Simulation summary

Q: What does DFT (r2SCAN) give for CaGa2 intermetallic in No. 194 (at 0.5 GPa)?
A: The volume is 21 Å³/atom.

Q: What does DFT (r2SCAN) give for Ru2CoNi2Si10 in R3m (at 12 GPa)?
A: The lattice constant a is 3.740 Å, the lattice constant c is 47.62 Å, the density is 5.693 g/cm³, the mean distance to the nearest neighbour is 2.278 Å, the shortest distance from Co to its first shell of neighbours is 2.217 Å and the longest distance from Co to its first shell of neighbours is 2.297 Å.

Task: estimate the DFT (PBEsol) result for chromium gallium oxide (Cr3GaO) in No. 221.
Answer: theoretical band gap 0.0 eV

Q: What does revTPSS give for β-tridymite SiO2 in P63/mmc?
A: The volume is 17 Å³/atom.
As measured, it has a volume of 15.23 Å³/atom (diffraction).

Task: estimate the DFT (PBE) result for nickel oxide (NiO) in No. 136 (on the lattice of ZnO).
Answer: net magnetic moment 1.0 μB/atom

Q: What does DFT-LDA give for Si2GeN4 in No. 11 (-2.4% biaxial strain in the (100) plane)?
A: The theoretical band gap is 3.8 eV.

Task: estimate the GFN1-xTB (tight binding) result for Al2PAs in P-4m2 (remark: without LO-TO splitting).
Answer: highest zone-center phonon frequency 389 cm-1

Q: What does HSE06@PBE give for a two-dimensional (2D) nanosheet of WRe2S3Se3 (+2% biaxial strain in its plane) (remark: doubtful)?
A: The electron affinity is 4.0 eV.

Task: estimate the PBE+D3(BJ) result for HfS3 in P21/m (-3% uniaxial strain along [001]).
Answer: lattice constant a 5.061 Å, lattice constant b 3.587 Å, lattice constant c 8.609 Å, density 5.873 g/cm³, mean distance to the nearest neighbour 2.329 Å and shortest distance from Hf to its first shell of neighbours 2.571 Å
As measured, HfS3 (monoclinic ZrSe3-type, P21/m) has a = 5.114, b = 3.608, c = 8.974 Å (powder XRD, on the paper's own axes). As measured, unstrained HfS3 (P21/m) has a density of 5.7 g/cm³.

Task: estimate the DFT (r2SCAN) result for Au3CuSn4 intermetallic in No. 12 (-2% biaxial strain in the (001) plane).
Answer: density of states within about 0.2 eV of the Fermi level 0.323 states/eV per atom, energy relative to the unstrained cell 6.568 meV/atom and mean in-plane stress, positive in tension -2.339 GPa

Q: What does DFT (PBE) give for LiGaAsCl in No. 24?
A: The lattice constant a is 5.952 Å, the lattice constant b is 5.992 Å, the lattice constant c is 10.59 Å, the density is 3.289 g/cm³, the mean distance to the nearest neighbour is 2.411 Å and the shortest distance from As to its first shell of neighbours is 2.378 Å.

Task: estimate the CHGNet 0.3.0 (machine-learned potential) result for Ba2PbO4 in I4/mmm (on the lattice of Ba2SnO4).
Answer: elastic constant C44 27.35 GPa, Poisson's ratio (Hill average) 0.373, longitudinal speed of sound in a polycrystal 4.843 km/s, transverse speed of sound in a polycrystal 2.182 km/s and elastic Debye temperature 284.4 K

Q: What does PET-OMAD-S (machine-learned potential) give for MgSiN2 in R3m?
A: The formation energy is -1.0 eV/atom.

Task: estimate the DFT (r2SCAN) result for magnesium tin tantalum oxide (MgSnTa2O8) in No. 38 (-0.5% biaxial strain in the (010) plane).
Answer: mean electron effective mass 1.07 m_e

Q: What does SCAN give for vanadium niobium tantalum oxide (VNb2TaO8) in No. 35?
A: The density of states within about 0.4 eV of the Fermi level is 0.285 states/eV per atom, the spin polarisation near the Fermi level is 68.21 % and the largest spin moment on one atom is 2.315 μB.

Q: What does PBE+U give for silver nickel molybdenum oxide (Ag2NiMo2O8) in No. 2?
A: The net magnetic moment is 0.2 μB/atom.